- YSc2Rh3 in P4/mmm, neutral Rh vacancy (13-fold site), 24-atom cell: AM05 DOS within ~0.4 eV of E_F 0.535 states/eV per atom
- Ba2La2CoTe2O12 in R-3: sX-LDA calculated largest eigenvalue gap in the neighborhood of the Fermi level 4.076 eV, calculated HOMO-LUMO energy gap ΔE_HL 4.076 eV, maximum local spin moment 2.829 Bohr magnetons [experiment: ordered moment 0.63 μB (for Co, 1.6 K, powder neutron diffraction)]
- Zn2In3AlO8 in R-3m: DD-RSH-CAM calculated largest eigenvalue gap in the neighborhood of the Fermi level 4.732 eV, calculated HOMO-LUMO energy gap ΔE_HL 4.732 eV
- In4Al3P3As4 in Cm, substitutional zinc on the indium site (site 3 of 4), 1 in every 12 substituted: HSE06 calculated largest eigenvalue gap in the neighborhood of the Fermi level 1.353 eV, calculated HOMO-LUMO energy gap ΔE_HL 0.000 eV
- BaWFeP2 (100) surface in I-4m2, 3.8 Å thick: PBEsol workfunction 4.19 eV
- A15 triniobium aluminide: PBEsol DOS within ~0.4 eV of E_F 1.268 states/eV per atom
- In3AlP3Sb in Pm, neutral native antimony interstitial, supercell of 32 atoms: HISS calculated largest eigenvalue gap in the neighborhood of the Fermi level 0.362 eV, calculated HOMO-LUMO energy gap ΔE_HL 0.362 eV, net μ_spin per cell 1 Bohr magnetons, maximum local spin moment 0.250 Bohr magnetons
- Ca3FeN3 in P6_3/m, neutral nitrogen monovacancy, supercell of 28 atoms: PBEsol DOS within ~0.4 eV of E_F 0.431 states/eV per atom, spin polarization near the Fermi level -3.21 %, net μ_spin per cell 0.645 Bohr magnetons, maximum local spin moment 1.746 Bohr magnetons
- Ti2ZnN, slab cut parallel to the (10-10) plane, around 13 Å in thickness: HSE06 DOS within ~0.2 eV of E_F 0.397 states/eV per atom
- Sr2RhGa in R3m: MGGAC (remark: doubtful) average electron speed at the Fermi level 4.071 10⁵ m/s
- Ti4Fe2PdPtSb4 in I-4: B1WC calculated VBM–CBM gap 1.59 eV
- TmHg (110) surface in Pm-3m, 10.4 Å thick: PBEsol workfunction 3.44 eV